r²SCAN gives Ce2Nd2O7 (Fd-3m) an average volume per atom of 15.4 Å³ per atom.
HSE gives Mg3Se2S (Cmc21) an average volume per atom of 25.1 Å³ per atom.
As measured, Al6C3N2 (R-3m) has a volume of 11.08 Å³/atom (diffraction). r²SCAN predicts that Al6C3N2 (R-3m) has an average volume per atom of 11.2 Å³ per atom.
r²SCAN gives Sc4S5 (I4/m) an average volume per atom of 19.3 Å³ per atom.